DFT results

MACE-MPA-0+D3(BJ) (machine-learned potential) predicts that a sheet of Bi2Se2Te (remark: without LO-TO splitting) has a highest optical phonon frequency at Γ of 198 cm⁻¹.
GGA-PBE gives HfTi2N3 in P21/m, no. 11 an average volume per atom of 10.4 Å3/atom.
GFN1-xTB (tight binding) gives ordered In0.5Ga0.5P in P3m1, no. 156 an average volume per atom of 24.2 Å3/atom.
PET-OMAD-S (machine-learned potential) gives ordered Ga0.5Sc0.5N in P3m1, no. 156 an average volume per atom of 12.8 Å3/atom.
GGA-PBEsol predicts that L11 NiCu (at 3 GPa) has a lowest optical-branch frequency at the BZ center (negative for an imaginary mode) of 141.4 cm⁻¹.
PET-MAD-S 1.6+D3(BJ) (machine-learned potential) predicts that ordered CaW0.5Mo0.5O4 in C2, no. 5 has a lowest optical-branch frequency at the BZ center (negative for an imaginary mode) of 81.30 cm⁻¹.
GGA-PBE predicts that fluorite hafnium dioxide (remark: doubtful) has an E_f of -3.39 eV per atom. Experimentally, HfO2 (monoclinic, P21/c) has a formation enthalpy of -1117.6 kJ/mol (298 K, combustion calorimetry).
GGA-PBEsol predicts that tantalum(III) nitride (TaN) in P63/mmc, no. 194 has a density of states within about 0.2 eV of the Fermi energy of 0.253 states/eV per atom and a ⟨vF⟩ of 4.862 10⁵ m/s.
GGA-PBE gives Hg4S2SeTe in P3m1 (-3% biaxial strain in the (11-20) plane, other dimensions held) a ΔE vs. the undeformed cell of 17.26 meV/atom and an avg. in-plane stress (+ = tension) of -3.169 GPa.
PBE+U predicts that Sr4Mn2Fe7O17 in P1, no. 1 has a lattice constant a of 6.161 Å, a cell length b of 6.189 Å and a lattice constant c of 11.95 Å.
PBE0@PBE gives ZrSi2N4 in Pm, no. 6 (with the lattice vectors of GeSi2N4) a computed direct gap Eg,dir of 3.443 eV.
GGA-PBEsol gives ordered In0.5Ga0.25Al0.25P in Cm, no. 8 (biaxially strained by -2% in the (001) plane) (remark: without LO-TO splitting) a highest optical phonon frequency at Γ of 442 cm⁻¹.
LDA gives WIrCoNi in Pmmm, no. 47 an average volume per atom of 12.2 Å3/atom.
rSCAN predicts that Ba3ZrTi2O9 in P4mm, no. 99 (remark: doubtful: it includes the strain energy of another functional's geometry) has an E_f of -3.50 eV per atom.
GGA-PBE gives disilicon dinitride oxide (Si2N2O) in Cmc21, no. 36 (biaxially strained by -3% in the (010) plane) an average volume per atom of 11.6 Å3/atom. Measurements on unstrained Si2N2O (Cmc21) find a volume of 11.81 Å³/atom (diffraction).
GGA-PBE gives Cu2GePAs in P4mm an average volume per atom of 18.1 Å3/atom.
PBE+SOC predicts that CsCl-type caesium auride has a hole effective mass (harmonic mean over directions) of 0.224 mₑ.
WC predicts that corundum-type indium sesquioxide has a computed direct gap Eg,dir of 0.971 eV. In experiments on In2O3 (Ia-3), the band gap is 2.7 eV.
rigid-ion Morse (force field) gives ordered Ba0.5Sr0.5TiO3 in R3m, no. 160 (biaxially strained by -1.6% in the (0001) plane) (remark: doubtful) an average volume per atom of 12.2 Å3/atom.
r2SCAN+D3(BJ) gives Mo3ReS8 in Pmm2 an average volume per atom of 17.8 Å3/atom.
LDA gives CuPt-ordered Ga0.5Al0.5As a lattice constant a of 3.985 Å, a lattice constant c of 19.51 Å, a density of 4.577 g/cm3, a mean nearest-neighbour (NN) spacing of 2.439 Å, a minimum distance from Ga to its nearest neighbors of 2.442 Å and a longest Ga–X distance (X = first-shell neighbor) of 2.443 Å.
WC predicts that Mn3Ir in P63/mmc, no. 194 has a density of states within about 0.2 eV of the Fermi energy of 1.100 states/eV per atom.
PET-MAD-S 1.6 (machine-learned potential) gives Nb8C3N5 in Pmmm a lowest optical-branch frequency at the BZ center (negative for an imaginary mode) of -82.71 cm⁻¹.
GGA-PBEsol predicts that PrYO2F2 in R3m, no. 160 has an average volume per atom of 13.7 Å3/atom.